Simulation summary

trigonal As$_{4}$CaGa$_{4}$ [P-3m1] / PBE / calculated density 4.80 g/cm3 / decomposition energy (negative if stable) 25 meV atom⁻¹ / cohesive energy (E$_{coh}$) 3.19 eV atom⁻¹ / total density of states (TDOS) at E$_{F}$ 0.004 per eV per atom
rhombohedral BMnO$_{3}$ [R-3], double counting: following, kelvin: 600 / PBEsol+DMFT at 600 K, paramagnetic / calculated paramagnetic-phase band gap from dynamical mean-field theory 3.1 eV / largest long-lived local moment along one axis in paramagnetic DMFT 4.8 Bohr magnetons / largest unscreened (instantaneous) local moment along one axis within DMFT 4.84 Bohr magnetons
cubic F$_{7}$Rb$_{4}$ [I23] / r2SCAN / calculated density 3.64 g/cm3 / decomposition energy (negative if stable) 70 meV atom⁻¹ / cohesive energy (E$_{coh}$) 2.95 eV atom⁻¹
monoclinic O$_{7}$P$_{2}$V$_{2}$ [C2/m] / r²SCAN+rVV10 / calculated density 3.78 g/cm3 / decomposition energy (negative if stable) 77 meV atom⁻¹ / cohesive energy (E$_{coh}$) 5.80 eV atom⁻¹
monoclinic Cl$_{3}$IrS [Cm] / r²SCAN+rVV10 / formation energy from the elements -0.65 eV atom⁻¹
tetragonal Na$_{4}$O$_{9}$P$_{2}$Sr$_{2}$ [I4/m] / r2SCAN / formation energy from the elements -2.61 eV atom⁻¹
monoclinic LiMoO$_{7}$P$_{2}$ [C2] / r2SCAN / volume 11.2 Å³/atom [experiment: LiMoO7P2 (P21): volume = 12.40 Å³/atom (diffraction)]
CeGa2 [Fd-3m] / PBE / calculated density 7.49 g/cm3 / decomposition energy (negative if stable) 60 meV atom⁻¹ / cohesive energy (E$_{coh}$) 3.74 eV atom⁻¹ / total density of states (TDOS) at E$_{F}$ 2.36 per eV per atom
monoclinic CaCoF$_{4}$ [P2/c] / r²SCAN+U / highest magnetic moment on any atom 2.61 Bohr magnetons / spontaneous magnetization 0.00 T / energy gain of the FM state over the most stable alternative spin configuration -4 meV per magnetic atom
Cr2O3 [R-3c], transition: Néel / r²SCAN+U fit to orders / mean-field Néel temperature T_N from energy mapping 295 K / Curie-Weiss temperature from energy mapping -163 K / magnon bandwidth from energy mapping 59 meV / magnon velocity from energy mapping 11.8 km/s [experiment: Curie-Weiss temperature = -485 K (Al2O3 type)]
monoclinic CrFe$_{3}$O$_{6}$ [Cm] / r²SCAN+U / calculated density 4.78 g/cm3 / decomposition energy (negative if stable) 65 meV atom⁻¹
OsInGa2 [P42nm] / r2SCAN / volume 19.6 Å³/atom
orthorhombic La$_{2}$MoO$_{6}$ [Ccce] / HSE06 / calculated energy gap 4.00 eV [experiment: La2MoO6 (I-42m): band gap = 3.65 eV (powder, absorption edge from reflection spectrum)]
La3O4 [P-3m1] / r2SCAN / net magnetic moment μ 0.00 μ_B/atom
monoclinic AuI$_{4}$Li [P2$_{1}$/c] / optB86b-vdW / calculated density 5.88 g/cm3 / decomposition energy (negative if stable) 11 meV atom⁻¹
perovskite CaMnO$_{3}$ [Pnma] / PBEsol+DMFT at 600 K, paramagnetic / largest unscreened (instantaneous) local moment along one axis within DMFT 3.13 Bohr magnetons / largest long-lived local moment along one axis in paramagnetic DMFT 2.9 Bohr magnetons / paramagnetic bandgap E$_{g}$ calculated with DMFT 1.6 eV [experiment: band gap = 1.55 eV (onset of optical conductivity)]
orthorhombic F$_{3}$PbTl [Pnma] / r²SCAN+rVV10 / formation energy from the elements -2.26 eV atom⁻¹
trigonal AgRhSe$_{2}$ [P-3m1] / r²SCAN+rVV10 / volume 19.1 Å³/atom
rhombohedral I$_{3}$Lu [R-3] / r²SCAN+D4 / calculated density 5.52 g/cm3 / decomposition energy (negative if stable) -344 meV atom⁻¹ [experiment: density = 5.6 g/cm³ (BiI3 type, single crystal)]
orthorhombic Li$_{2}$Pt$_{3}$S$_{4}$ [Immm] / r2SCAN / calculated energy gap 0.74 eV
RbEuS2 [R-3m] / r²SCAN+rVV10 / volume 28.5 Å³/atom [experiment: volume = 28.12 Å³/atom (293 K, diffraction)]
trigonal B$_{7}$CLa [P-3m1] / r2SCAN / modulus of elasticity in shear 178 GPa / tensile modulus 405 GPa
tetragonal Cu$_{2}$LaO$_{4}$Sr [I-42m] / PBE / formation energy from the elements -1.94 eV atom⁻¹
trigonal LiMnNaS$_{2}$ [P3m1] / r²SCAN+rVV10 / formation energy from the elements -1.32 eV atom⁻¹
LiSrP [P63/mmc], gap: G0W0, wavelength: 589, thickness: 500 / an independent-particle absorption spectrum (r²SCAN, shifted to G0W0's gap) / calculated absorption onset offset E$_{onset}$ − E$_{g}$ 0.10 eV / refractive index at a wavelength of 589 nm 2.79 / 589 nm birefringence 0.314
cubic CoGeMo [F-43m] / r2SCAN / calculated density 8.61 g/cm3 / decomposition energy (negative if stable) 125 meV atom⁻¹ / cohesive energy (E$_{coh}$) 4.74 eV atom⁻¹ / total density of states (TDOS) at E$_{F}$ 1.06 per eV per atom
trigonal ClHHfO$_{2}$ [P3m1] / r2SCAN / volume 13.0 Å³/atom
orthorhombic FFeO [Pca2$_{1}$], transition: Néel / r²SCAN linear response / spin-wave bandwidth (linear response) 138 meV / spin-wave speed c from linear-response exchange parameters 39.2 km/s
TiBe4C3 [R-3m] / a learned potential, which relaxed it where DFT didn't / MLIP-relaxed volume 7.56 Å³/atom / MLFF formation energy at the MLFF-optimized geometry -0.459 eV atom⁻¹ / energy above hull after MLIP-only relaxation 30 meV atom⁻¹
monoclinic Au$_{3}$IrLu$_{4}$ [Pm], nonmagnetic calculation / r2SCAN / calculated energy gap 0.00 eV
tetragonal BO$_{4}$V [I4$_{1}$/amd] / a learned potential, at 300 K with vibrations, on a structure that the potential relaxed and DFT didn't / V(300 K) from an ML potential including phonons 7.94 Å³/atom
Cs3Er2Sb3 [Cmcm] / HSE06 (remark: 4f levels left out) / calculated minimum vertical gap between the valence and conduction bands 1.23 eV